Simulation summary

Calculations on ScPdCuSn (F-43m, cubic) with hybrid DFT (HSE06) yield a formation energy of -0.8 eV per atom. With DFT (r2SCAN), we obtain for Ge3Si2C (P3m1, trigonal) (under biaxial strain of +1% in the (10-10) plane) a lowest Γ-point phonon frequency excluding acoustic modes (imaginary reported as negative) of 78.27 cm^-1. Calculations on Ga2GeSe (I-42d, tetragonal) with DFT (r2SCAN) yield an electron band mass of 0.05 mₑ. Calculations on Ta2GaC MAX phase (P63/mmc) with OFR2 yield a D(E) averaged from about 0.2 eV below to about 0.2 eV above EF of 0.380 states/eV per atom. Calculations on PtNi5 (P-6m2) (+0.75% biaxial strain in the (0001) plane) with DFT-PBEsol yield a lattice parameter a of 2.584 Å, a c-axis length of 12.02 Å, a density of 11.67 g/cm^3, a mean nearest-neighbor separation of 2.456 Å, a minimum first-shell distance around Pt of 2.584 Å and a d_max from Pt to its first coordination shell of 2.636 Å. With DFT-PBEsol, we obtain for FeIr2Cd3 (P4/mmm, tetragonal) (remark: not the ground state) an elastic stiffness coefficient c13 of 155.9 GPa, an elastic stiffness coefficient c33 of 196.2 GPa, an elastic stiffness coefficient c44 of 101.9 GPa, a largest single-site spin moment (m_max) of 2.753 Bohr magnetons and a νH of 0.378. Calculations on Heusler FeCo2Ge (Fm-3m) (+1.2% uniaxial strain along [110]) with WC yield a magnetization M of 1.4 μ_B/atom. Experiment gives unstrained FeCo2Ge (Heusler, Fm-3m) a saturation moment per atom of 1.48 μB. Calculations on FeRh2In (R-3m, rhombohedral) ((0001)-plane biaxial strain: +2%, cell clamped out of plane) with mBEEF (remark: not the ground state) yield a D(E) averaged from about 0.4 eV below to about 0.4 eV above EF of 0.667 states/eV per atom and a largest single-site spin moment (m_max) of 3.519 Bohr magnetons. With PET-OMAD-S+D3(BJ) (machine-learned potential), we obtain for BeZnTe2 (P-4m2, tetragonal) a volume of 24 Å³/atom. With hybrid DFT (HSE06), we obtain for Pb2HgSeTe2 (Imm2) a formation energy of -0.3 eV per atom. Calculations on CsNaS (P-6m2, hexagonal) with vdW-DF-cx yield a volume of 32 Å³/atom. As measured, CsNaS (P4/nmm) has a volume of 30.43 Å³/atom (diffraction). Calculations on SrHfO3 (Cmcm, orthorhombic) (under biaxial strain of -1.5% in the (001) plane) with MACE-MPA-0+D3(BJ) (machine-learned potential) yield a volume of 13 Å³/atom. Calculations on Al4NSb3 (I-42m) (+4.5% uniaxial strain along [110]) with r²SCAN+SOC yield an energy relative to the unstrained structure of 14.15 meV per atom and a uniaxial stress σ (positive in tension) of 4.239 GPa. With r²SCAN+SOC, we obtain for Hf2ZrSnSe8 (P3m1, trigonal) a calculated lowest direct bandgap of 1.266 eV. With HLE17, we obtain for ordered Mg0.75Hg0.25O (C2/m, monoclinic) an electron band mass of 0.32 mₑ. Calculations on BeGaAlSe4 (I-4, tetragonal) (under biaxial strain of -0.8% in the (001) plane) with hybrid DFT (HSE06) yield a lowest Γ-point phonon frequency excluding acoustic modes (imaginary reported as negative) of 96.10 cm^-1.